Simulation summary

Tl2PbBi (space group P4/mmm), (001) surface by r2SCAN meta-GGA -> surface energy per unit area 0.26 J/m^2
Be₂PH (space group Pm) by HSE06 hybrid DFT -> heat of formation -0.23 eV atom⁻¹
Tm₃N₂ (space group P3̄m1) by r2SCAN+rVV10 -> V/N 16.8 A^3/atom
CaTi2O5 (space group Pbam) by r2SCAN meta-GGA -> modulus of rigidity 69 GPa, Young's modulus (Y) 179 GPa
Tl₂HgSiSe₄ (space group I4̄2m) by derived from a search for surface states (r2SCAN+rVV10) (remark: may differ on a face or cut of like energy) -> surface-to-bulk band gap ratio (semilocal DFT) 100 %
TiTaSbO₆ (space group Pna2₁) by r2SCAN meta-GGA -> magnetic moment 0.00 μ_B/atom
CuGaSnSe₄ (space group I4̄) by r2SCAN+rVV10 -> modulus of rigidity 24 GPa, Young's modulus (Y) 61 GPa
NaIrSe₂(101̄3) (space group P3̄m1) by r2SCAN+rVV10 -> surface energy per unit area 0.83 J/m^2
Mg₄ZnO₅ (space group Cmc2₁) by HSE06 hybrid DFT -> magnetic moment 0.00 μ_B/atom
Lu₂Ni₂In(010) (space group Cmmm) by PET-MAD, on structures that it relaxed and DFT didn't (remark: on the Lu side of (010)) -> dissociative adsorption barrier of gas-phase H₂ (MLIP, on MLIP-relaxed structures) 0.00 eV
Y4Al2O9 (space group P21/c), Ca on Y's site by r2SCAN, against HSE06's band edges -> min(E_T − E_V, E_C − E_T) for the deepest defect level 1.34 eV, acceptor level above the VBM 1.34 eV, defect capture barrier E_b (classical) 1.98 eV, acceptor-related emission peak energy 3.31 eV
zircon-type TbAsO₄(100) by r2SCAN+rVV10 (remark: 4f levels left out) -> electron affinity at the semilocal level 3.39 eV, semi-local DFT ionization potential (IP) 8.23 eV
WTe₃O₁₂ (space group P1̄) by r2SCAN meta-GGA -> modulus of rigidity 114 GPa, Young's modulus (Y) 248 GPa
Hf₂ZnN (space group Cmcm), neutral Zn vacancy defect, under zinc-rich conditions by r2SCAN meta-GGA -> defect formation energy 2.27 eV
CaSnO3 (space group C2/m) by r2SCAN meta-GGA -> modulus of rigidity 47 GPa, Young's modulus (Y) 119 GPa [experiment: CaSnO3 (Pnma): shear modulus 88 GPa (powder, ultrasonic interferometry)]
Sc₂Au (space group Pnma) by r2SCAN meta-GGA -> lowest energy change on exchanging the positions of two dissimilar atoms 2.59 eV